Computed values

Formula & Symmetry & System & Functional & Computed band gap [eV] & experiment \\
\hline
GaSe & - & sheet & PW91 & 1.79 & - \\
CdTe & - & under uniaxial strain of -2.4% in the [111] direction & GLLB-SC & 1.24 & unstrained CdTe (β, F-43m): band gap = 1.44 eV (300 K) \\
KLaAl2As2 & Pm & - & PBEsol & 0.23 & - \\
CsLiClBr & R3m & at 1 GPa & HSE06@PBE & 5.36 & - \\
Cs2ScTlCl6 & Fm-3m & - & PBEsol & 3.28 & - \\
Mo2S3Se & P3m1 & biaxially strained by -3% in the (0001) plane & PBE0@PBE & 1.91 & Mo2S3Se (alloy, P63/mmc): optical gap = 1.79 eV (1 layer, photoluminescence) \\
Al4CuRu & P4/mmm & biaxially strained by -1.5% in the (110) plane & SCAN & 0.00 & - \\
HfTi3Si4 & Pm & +1% uniaxial strain along [010] & revPBE & 0.00 & - \\
Ge2Sc2Te5 & P-3m1 & under uniaxial strain of +2% in the [1-100] direction & rVV10 & 0.73 & - \\
HfCdO3 & R32 & - & HSE06@PBE & 3.96 & - \\
PbCl2-type BaBr2 & - & at 4 GPa & HSE06@PBE & 5.05 & - \\
WSnSe2Te2 & P3m1 & - & r2SCAN & 0.00 & - \\